Calculated properties

[r2SCAN] MgZnGa [#107] (remark: doubtful): mean carrier speed at the Fermi energy = 11.84 10⁵ m/s
[rMS-RPBEl] Au₂InSb [#123]: heat of formation = -0.14 eV/atom
[PET-OMAD-S (machine-learned potential)] ordered Ba₀.₅Ca₀.₅HgBi₂ [#74]: bulk elastic modulus = 39 GPa
[r2SCAN] Au₄Cu₃Li [#139]: calculated E_g = 0.00 eV
[r2SCAN] B2 NiTi [#221], at 4 GPa: reflectance at 589 nm = 30.11 %, k at 589 nm = 1.180, n(193 nm) = 0.723, k at 193 nm = 2.135
[r2SCAN] Tl₃GaAlSb₅ [#44], -0.8% (010) biaxial strain: lattice constant a = 4.528 Å, lattice constant b = 4.592 Å, c-axis length = 32.27 Å, density = 6.528 g/cm³, average distance from each atom to its closest neighbor = 2.760 Å, shortest Ga–neighbor distance in the first coordination shell = 2.692 Å
[PBEsol+SOC] FePt2Zn [P4/mmm], +2.4% biaxial strain in the (001) plane: near-Fermi-level density of states (DOS, window half-width ≈ 0.2 eV) = 0.502 states/eV per atom, maximum spin magnetic moment on a single atom = 2.977 Bohr magnetons, magnitude of the largest atomic orbital magnetic moment = 0.059 Bohr magnetons
[DD-r2SCANH] Bi₂TeO₆ [#64]: calculated minimum direct energy gap = 3.208 eV
[r2SCAN] Y₄AlSb₅ [#87], constrained to the Y₄ScSb₅ lattice: calculated E_g = 0.00 eV
[PET-OMat-S (machine-learned potential)] Nb₃ZrSi₂Sn₂ [#187]: heat of formation = -0.31 eV/atom
[EAM (force field)] PtCu5 [P2/m]: G_VRH = 52.92 GPa, polycrystalline Young's modulus (Hill) = 141.0 GPa, ν (Hill average) = 0.332, longitudinal sound speed in the polycrystalline material = 4.182 km s⁻¹, shear sound speed (polycrystalline) = 2.096 km s⁻¹, Debye temperature from elastic constants = 307.6 K
[SevenNet-l3i5 (machine-learned potential)] Fe₂PtCo₂NiGa₂ [#115]: cell volume per atom = 12.5 Å³/atom
[r2SCAN] ordered Hf₀.₅Zr₀.₅SnS₄ [#12], +2.4% (001) biaxial strain: CBM effective mass = 0.22 m0
[MACE-MPA-0 (machine-learned potential)] Fe3Co2Mn [P-3m1]: c44 = 74.13 GPa, ν (Hill average) = 0.281, longitudinal sound speed in the polycrystalline material = 5.863 km s⁻¹, shear sound speed (polycrystalline) = 3.237 km s⁻¹, Debye temperature from elastic constants = 475.7 K
[HSE03] Cr3Si [Pm-3n]: calculated E_g = 0.00 eV; vs observed: band gap = 0 eV (A15, metallic, no gap)
[HSE12s] LuSnO [#129]: near-Fermi-level density of states (DOS, window half-width ≈ 0.2 eV) = 0.158 states/eV per atom
[PBEsol] La₂Te₃ [#70]: cell volume per atom = 39.8 Å³/atom
[PBEsol] Cd2Pb3S3Se2 [Imm2]: calculated E_g = 0.29 eV
[HSE06] Sc3Cu3SeS5 [P31m]: heat of formation = -1.48 eV/atom
[r2SCAN] BiP [C2/m], at 0.5 GPa (remark: doubtful): mean carrier speed at the Fermi energy = 10.15 10⁵ m/s
[TM] MoCo₇ [#187]: calculated E_g = 0.00 eV
[LDA (VWN)] Ru₃Ga [#225]: calculated E_g = 0.00 eV
[PBEsol] TiNb₃Co₂Si₄ [#5]: heat of formation = -0.78 eV/atom
[r2SCAN] RuAgCu₂ [#10], +3.6% (001) biaxial strain: maximum distance from Cu to its first-shell neighbors = 2.770 Å, strain perpendicular to the (001) plane = -2.665 %
[LDA] SrPd₂AsP₃ [#44], -1.6% (010) biaxial strain: cell volume per atom = 19.2 Å³/atom
[r2SCAN+D3(BJ)] C₅H₅N₃O [#2], at 8 GPa: lattice constant a = 4.705 Å, lattice constant b = 5.357 Å, c-axis length = 8.939 Å, density = 1.998 g/cm³, average distance from each atom to its closest neighbor = 1.142 Å, shortest N–neighbor distance in the first coordination shell = 1.010 Å; vs observed: C5H5N3O (P-1): a = 5.126, b = 5.71, c = 9.856 Å (100 K, high-resolution powder X-ray diffraction, on the paper's own axes)
[HLE16] C5H5ClIAs [P21/m] (remark: doubtful): CBM effective mass = 2.24 m0
[HSE06+D3] C12H9NOS2 [P21/c], at 1 GPa: calculated minimum direct energy gap = 3.536 eV, hole effective mass m_h* harmonically averaged over directions = 1.693 m0
[PET-MAD-S 1.6 (machine-learned potential)] CsSnH [#11]: cell volume per atom = 34.3 Å³/atom
[r2SCAN] InB3P4 [P-4m2]: cell volume per atom = 14.5 Å³/atom
[HSE06] InN [#160]: calculated E_g = 0.54 eV; vs observed: InN (phase not stated): band gap = 0.7 eV (approximate, revised value)
[HSE06] TiPdTe4 [Cm] (remark: doubtful: it includes the strain energy of another functional's geometry): heat of formation = -0.58 eV/atom